| compound | symmetry | system | method | remark | result | expt. |
|---|---|---|---|---|---|---|
| VCo4Ge2 | P42/mnm | - | DFT-PBE | - | max. atomic spin moment m$_s$ 1.600 μ_B | - |
| AgCoP$_2$O$_7$ | P2$_1$ | - | DFT (r2SCAN) | - | net magnetic moment μ 0.00 μ_B/atom | - |
| TaVO$_5$ | I4mm | - | r²SCAN+rVV10 | doubtful: it includes the strain energy of another functional's geometry | formation enthalpy -2.57 eV atom⁻¹ | - |
| In3GaP2As2 | Amm2 | - | DFT-PBEsol | - | lattice parameter along the a axis 4.161 Å; b lattice parameter 8.295 Å; unit-cell edge length c 11.76 Å; density 5.122 g/cm³; ⟨d$_{NN}$⟩ 2.495 Å; shortest center-to-vertex distance in the P coordination polyhedron 2.405 Å | - |
| Li$_8$GeO$_6$ | P6$_3$cm | +1% uniaxial strain along [1-100] | DFT-PBEsol | - | electron effective mass 0.61 m0 | - |
| LaRh3B | Pm-3m | at 4 GPa | DFT-PBE | - | VRH Poisson's ratio 0.334; longitudinal sound velocity v$_l$ (polycrystalline) 5.261 km s⁻¹; shear sound speed (polycrystalline) 2.625 km s⁻¹; Debye characteristic temperature from elastic data 352.1 K | - |
| NaLi$_7$O$_4$ | Cm | - | LAK | doubtful | reciprocal of the direction-averaged inverse hole effective mass 2.179 m0 | - |
| ZrSe2 | P-3m1 | -4.5% uniaxial strain along [11-20] | DFT (LDA) | - | lowest Γ-point phonon frequency excluding acoustic modes (imaginary reported as negative) 116.4 cm-1 | - |
| gallium monophosphide | - | -3% biaxial strain in the (001) plane | GW (G₀W₀@PBE) | - | calculated smallest valence-to-conduction band gap at the same k-point 2.511 eV | unstrained GaP (zincblende, F-43m): smallest direct gap = 2.78 eV (300 K, at zone centre) |
| HfTiS$_4$ | P$\bar{3}$m1 | -1% biaxial strain in the (0001) plane | PBE+D3(BJ) | - | lowest Γ-point phonon frequency excluding acoustic modes (imaginary reported as negative) 34.03 cm-1 | - |
| NaAgIn$_2$S$_4$ | C2/m | at 1 GPa | HSE06@PBE | - | calculated energy gap 2.01 eV | - |
| Pb$_2$SnTi$_3$O$_9$ | P4/mmm | at 8 GPa | DFT-PBE | - | volume change -4.129 % | - |
| B2 thorium monoantimonide | - | - | r²SCAN+D3(BJ)-ATM | - | V/N 28.5 Å3/atom | ThSb (Fm-3m): volume = 31.52 Å³/atom (diffraction) |
| Y$_2$Fe$_3$SiGe$_4$ | C2/c | - | DFT-PBE | - | max. atomic spin moment m$_s$ 0.000 μ_B | - |
| Rb$_2$InScSe$_4$ | I$\bar{4}$2m | - | PET-OMat-S (machine-learned potential) | - | formation enthalpy -1.18 eV atom⁻¹ | - |
| cubic perovskite lead metagermanate | - | - | DFT (LDA) | - | V/N 11.0 Å3/atom | PbGeO3 (R-3): volume = 17.08 Å³/atom (293 K, diffraction) |
| Fe3TlTe3 | P63/m | +2.4% uniaxial strain along [0001], other dimensions held | DFT-PBE | - | DOS near E$_F$ (about ±0.4 eV) 0.641 states/eV per atom; electron spin polarization in an energy window around E$_F$ 36.13 %; max. atomic spin moment m$_s$ 2.194 μ_B; strain-induced change in total energy 2.706 meV/atom; σ (uniaxial, tension positive) 1.716 GPa | - |
| tantalum diarsenide | I4/mmm | - | DFT-PBE | - | in-plane ρλ product 7.473 10⁻¹⁶ Ω m²; out-of-plane (c-axis) ρλ product 7.912 10⁻¹⁶ Ω m² | - |
| Ti$_2$SiGe | Pmmm | - | DFT-PBE | doubtful: it includes the strain energy of another functional's geometry | formation enthalpy -0.47 eV atom⁻¹ | - |
| SnPtSe$_4$ | - | 2D sheet, -1% biaxial strain in its plane | DFT-PBEsol | - | ⟨d$_{NN}$⟩ 2.532 Å; separation of the outermost nuclei along the surface normal 3.034 Å; shortest center-to-vertex distance in the Sn coordination polyhedron 2.672 Å; longest Sn bond length in the first coordination shell 2.692 Å | - |
| W2NbMoGe2Si6 | Pm | +2% biaxial strain in the (001) plane, other dimensions held | DFT-PBEsol | - | DOS near E$_F$ (about ±0.4 eV) 0.244 states/eV per atom; strain-induced change in total energy 16.36 meV/atom; ⟨σ$_∥$⟩ (tension positive) 9.030 GPa | - |
| WS2 | - | sheet, +1% biaxial strain in its plane | revPBE | - | calculated energy gap 1.52 eV | - |
| L10 PdZn | P4/mmm | +2% uniaxial strain along [100], other dimensions held | MACE-MPA-0 (machine-learned potential) | - | strain-induced change in total energy 3.196 meV/atom; σ (uniaxial, tension positive) 3.400 GPa | - |
| SiPb | I-4m2 | on the lattice of SiSn | DFT-PBEsol | - | DOS near E$_F$ (about ±0.2 eV) 0.401 states/eV per atom; average Fermi velocity 13.01 10⁵ m/s | - |
| alpha-quartz silicon(IV) oxide | - | at 5 GPa | HSE06@PBE | - | calculated energy gap 7.89 eV | SiO2 (quartz, P3121) at ambient pressure: band gap = 9.0 eV (approximate) |
| anti-Ruddlesden–Popper Ba4As2O | I4/mmm | - | DFT-PBE | - | electron effective mass 0.19 m0 | - |
| EuReC$_2$ | Cmcm | - | PBE+U | - | lattice parameter along the a axis 3.465 Å; b lattice parameter 12.47 Å; unit-cell edge length c 5.938 Å | - |
| InTaN2O | C2/m | - | PET-OMat-S (machine-learned potential) | - | V/N 12.5 Å3/atom | - |
| Sr$_2$ZrTiO$_6$ | Pmm2 | - | DFT-PBE | - | formation enthalpy -3.19 eV atom⁻¹ | - |
| SiC | Cm | - | PBE+D4 | - | V/N 10.9 Å3/atom | SiC (R3m): volume = 10.33 Å³/atom (diffraction) |
| Pb$_3$Zr$_2$TiO$_9$ | Amm2 | -1.5% biaxial strain in the (100) plane | DFT-PBE | doubtful | electron effective mass 1.69 m0 | - |
| strontiofluorite (strontium difluoride) | - | - | WC | - | lowest Γ-point phonon frequency excluding acoustic modes (imaginary reported as negative) 213.5 cm-1 | - |